compound	space group	case	method	remark	result	experimental value
Sr2ZrAlO6	Fm-3m	neutral Zr-on-Sr antisite, 30-atom cell	HISS	-	density of states within about 0.4 eV of the Fermi energy 0.252 states/eV per atom	-
BiI6InNa2	R3	Hf replacing Bi, sublattice concentration 1/4	SCAN+rVV10	-	calculated maximum gap around the Fermi energy 1.738 eV; calculated energy gap between occupied and unoccupied states 0.000 eV	-
Se4V3	C2/m	-	DFT-r2SCAN	not the ground state; doubtful: it relaxed to a cell whose proportions differ from the given one's by over 8%	V/N 19.7 Å3/atom	volume = 18.24 Å³/atom (diffraction)
InSe3Sn	P-1	-	PET-OMat-S (machine-learned potential)	-	V/N 30.1 Å3/atom	-
TeO3 (tellurium trioxide)	C2/m	atomically thin sheet, 3L	HSE06+D3	-	VBM depth below vacuum 10.48 eV	-
(11-20) AlAs4In3 surface	P3m1	8.4 Å thin film	DFT-r2SCAN	-	VBM depth below vacuum 5.44 eV	-
Rh3W	P6_3/mmc	-	DFT-HSE06	-	density of states within about 0.4 eV of the Fermi energy 0.544 states/eV per atom	-
TaNbWMo	-	(110) film, about 9 Å thick, with Ru for the outermost Mo	DFT-HSE06	-	density of states within about 0.2 eV of the Fermi energy 0.583 states/eV per atom	-
Fe3Ni4PdPt4	Pm	neutral interstitial C, 24-atom supercell, elemental reference states	DFT-HSE06	doubtful: it includes the strain energy of another functional's geometry	formation energy E_f 2.38 eV	-
(11-20) AlCaCu2 surface	R3m	8.3 Å thin film	DFT-r2SCAN	-	surface energy 1.21 J m⁻²	-
MnFe2Ni3	P4/nmm	-	DFT-PBEsol	-	density of states within about 0.4 eV of the Fermi energy 1.188 states/eV per atom; spin polarization near the Fermi level 18.03 %; largest local spin magnetic moment μ_spin 2.513 μ_B	-
Au4PtSc5	P4/mmm	-	DFT-HSE06	doubtful: it includes the strain energy of another functional's geometry	E_f -0.96 eV atom⁻¹	-